ZrScNO2 (Imma) was studied in r2SCAN, where its onset of strong absorption (10 per μm) equals 2.638 eV, its reflectance at 589 nm equals 23.44 %, its refractive index at 589 nm equals 2.870, its extinction coefficient at 589 nm equals 0.135, its refractive index at 193 nm equals 2.112 and its extinction coefficient at 193 nm equals 1.220.
SiP2O6F2 (P-3) (+1.5% biaxial strain in the (0001) plane) was studied in LDA, where its mean electron mass equals 0.90 electron masses.
Within PBEsol, TaMoCo5Pt (P4/mmm) is found to have a lowest optical phonon at the zone centre (negative if imaginary) of 109.1 cm⁻¹.
Within LDA, Zn2In2O5 (P-3m1) is found to have an energy of formation of -1.58 eV per atom.
Within MN15-L, 1T-SiTe2 (-1.2% uniaxial strain along [1-100]) is found to have a density of states within about 0.2 eV of the Fermi level of 0.334 states/eV per atom and a mean Fermi velocity of 4.783 10⁵ m/s.
Within PBEsol, Mg5Ag6Ga (Immm) is found to have a lowest optical phonon at the zone centre (negative if imaginary) of 41.16 cm⁻¹.
Within r2SCAN+D3(BJ), C6Al2Cl10N2S4 (P-1) is found to have a volume of 21.8 Å³ per atom. Experiment gives C6Al2Cl10N2S4 (P-1) a volume of 22.63 Å³/atom (293 K, diffraction).
Within EAM (force field), Au4W (R-3m) is found to have a lowest optical phonon at the zone centre (negative if imaginary) of 27.21 cm⁻¹.
Within WC, VPbS3 (Cmc21) is found to have a net moment of 0.18 μB per atom.
Within HSE06, Cd2Mg2RbKCs2Sb4 (Fmm2) (+1.2% uniaxial strain along [100]) is found to have a lattice constant a of 9.874 Å, a lattice constant b of 9.762 Å, a lattice constant c of 17.81 Å, a density of 4.453 g/cm³, a mean distance to the nearest neighbour of 3.213 Å and a shortest distance from Rb to its first shell of neighbours of 3.719 Å.
Within GW (G0W0 from r2SCAN), SnSb2Te4 (R-3m) is found to have a calculated band gap of 0.43 eV.
Within PBEsol, Ca3La6BC2Ga3 (C2/m) is found to have a volume of 26.0 Å³ per atom.
Within MN12-SX, CdNiF6 (R-3) (+2% uniaxial strain along [0001], other dimensions held) is found to have a calculated smallest direct gap of 4.350 eV.
C7H9NO2S (P1) was studied in rVV10 (remark: doubtful: the cell isn't fully relaxed), where its hole mass (harmonic mean over directions) equals 3.309 m_e.
BaLi2O2 (I41/amd) was studied in r2SCAN, where its calculated smallest direct gap equals 3.386 eV.
NiIrMo (P21/m) (-1% biaxial strain in the (001) plane) was studied in SevenNet-l3i5 (machine-learned potential) (remark: doubtful: it relaxed to a cell whose proportions differ from the given one's by over 8%), where its energy relative to the unstrained cell equals 1.132 meV/atom and its mean in-plane stress, positive in tension equals -1.385 GPa.